Computed values

We ran r²SCAN+rVV10 on the (001) surface of AcNiSi (space group P4/nmm) (no spin) and found that its vacuum work function is 2.69 eV.
When the (110) face of Pd$_{2}$B (space group I4/mcm) is calculated with GGA-PBE, the vacuum work function is 4.00 eV.
When the (210) face of CuPt (space group Pm$\bar{3}$m) is calculated with r²SCAN, the γ$_{surf}$ is 1.96 J/m2.
When Ba3Ag4S5 (space group P63/mmc) is calculated with HSE, the theoretical minimum vertical gap between the valence and conduction bands is 1.97 eV.
We ran GGA-PBE on the (001) face of VZrGe (space group P4/nmm) and found that its vacuum work function is 2.92 eV.
When Na$_{7}$O$_{2}$Cl$_{3}$ (space group Immm) is calculated with r²SCAN, the ΔH$_{f}$ is -1.62 eV atom⁻¹.
We ran r²SCAN on Sn$_{2}$SrRaO$_{6}$ (space group Fm$\bar{3}$m) and found that its theoretical energy gap is 1.61 eV.
We ran r²SCAN on MgTi3Mo2Cu2 (space group P4/mmm) and found that its calculated density is 6.56 g/cm3, its energy above the convex hull of competing phases is 52 meV per atom, its cohesive energy of the solid is 4.42 eV atom⁻¹ and its density of states at the Fermi energy is 0.89 per eV per atom.
When tsumgallite (gallium oxyhydroxide) is calculated with r²SCAN, the volume is 8.2 Å3/atom. As measured, it has a volume of 8.22 Å³/atom (293 K, diffraction).
When W$_{2}$Ba$_{3}$O$_{9}$ (space group P6$_{3}$/mmc) (ion: Cu, by: interstitial) is calculated with the learned potential PET-MAD (on structures that it relaxed and DFT didn't), the migration energy of interstitial copper from a machine-learned potential is 1.79 eV.
We ran r²SCAN on Ir$_{2}$CsAs$_{2}$ (space group I4/mmm) and found that its net magnetization is 0.00 μ_B/atom.
We ran r²SCAN with spin-orbit coupling, ΔSCF scaled to measurement on NaBaScSi2O7 (space group P21/m) and found that its A-band energy E$_{A}$ of Pb²⁺ in absorption is 5.29 eV.
When xenotime yttrium orthophosphate is calculated with DD-r²SCANH with spin-orbit coupling, the E$_{g}$^dir − E$_{g}$ (DD-r2SCANH) is 0.16 eV.
We ran r²SCAN on HfO2: polar orthorhombic HfO2 with 1 C and 1 Zr added, and 1 Hf and 2 O removed, in charge state +2, structure 62323a and found that its E − E$_{start}$ is -0.02 eV.
When GaSb:Zn ([Zn] = 10^20.62 cm⁻³, growth temperature 700 °C, anion share 0.75) is calculated with HSE (33% exact exchange) defect energies in mass action, the common logarithm of the number of holes per cubic centimeter is 20.58.
When PtLuP (space group P$\bar{6}$m2) is calculated with r²SCAN, the calculated density is 12.22 g/cm3, the energy above the convex hull of competing phases is -23 meV per atom, the cohesive energy of the solid is 5.88 eV atom⁻¹ and the density of states at the Fermi energy is 0.32 per eV per atom.
When zircon erbium orthovanadate is calculated with r²SCAN, the average surface energy of the equilibrium crystal shape is 0.83 J/m2, the area fraction of the dominant facet family in the Wulff shape is 63 %, the equilibrium morphology flatness is 1, the elongation of the equilibrium crystal shape is 1.68, the sphericity Ψ of the equilibrium particle shape is 0.85 and the E$_{f}$ of a 5 nm nanoparticle is -3.228 eV atom⁻¹.
We ran HSE06, with the vacuum from r²SCAN+rVV10 on the (0001) face of ZnThPN (space group R$\bar{3}$m) and found that its HSE06 depth of the valence band maximum below the vacuum level is 5.03 eV and its depth of the HSE06 conduction band minimum below the vacuum level is 3.20 eV.
When BaMg2Al2N4 (space group Cm) is calculated with HSE, the theoretical energy gap is 3.34 eV.
When the Zr$_{3}$Si$_{5}$/Si interface with 1/3 ML Ga in plane 1 and a doping concentration of 2.5 × 10²⁰ cm⁻³ is calculated with VASP (PBE), the n-type Schottky barrier height is 0.0469 eV, the depth of the Fermi level E$_{F}$ inside the slab's energy bands is 0.00 eV and the log10 of the p-type specific contact resistance is -8.33 Ω cm².
We ran GGA-PBE on the (010) face of barium monosilicide (BaSi) (space group Pnma) and found that its vacuum work function is 2.43 eV.
When ⅓ CH3 + ⅓ OH + ⅓ SiH3 on Si(111) at −3% strain is calculated with our DFT code (LDA) (remark: counted from the hydrogen-terminated face), the surface stress increment is 0.142 N/m.
When calcium nitride bromide (Ca$_{2}$NBr) (space group R$\bar{3}$m) is calculated with r²SCAN, the volume is 20.4 Å3/atom.
We ran r²SCAN+rVV10 on Cd$_{2}$SbCl$_{7}$ (space group R$\bar{3}$m) and found that its net magnetization is 0.00 μ_B/atom.
We ran r²SCAN on Si: the Si(001) surface with 3 Ge and 2 H added, and 1 Si removed, structure 663b38 and found that its E − E$_{start}$ is 0.32 eV.
We ran r²SCAN on the (101) face of PdPt$_{2}$Si (space group I4/mcm) and found that its γ$_{surf}$ is 1.46 J/m2.
We ran GGA-PBE on FeLa$_{2}$ (space group P4$_{2}$/mnm) and found that its volume is 29.5 Å3/atom.
We ran r²SCAN on Pd2SmP2 (space group I4/mmm, tetragonal) and found that its ΔH$_{f}$ is -1.05 eV atom⁻¹.
When WAlGaO$_{6}$ (space group P$\bar{4}$2$_{1}$m) is calculated with r²SCAN+rVV10, the net magnetization is 0.00 μ_B/atom.
When the (0001) face of Zr$_{3}$KSe$_{4}$ (space group P$\bar{6}$m2) is calculated with r²SCAN, the vacuum work function is 2.09 eV.
When ordered NaI$_{0.2}$Cl$_{0.8}$ (space group I4/m) is calculated with r²SCAN, the theoretical minimum vertical gap between the valence and conduction bands is 5.21 eV.
We ran our DFT code (PBEsol) on SiO2: α-quartz with 3 C and 1 H added, and 3 Si removed, in charge state +1, structure 2c48ce and found that its E − E$_{start}$ is 0.95 eV.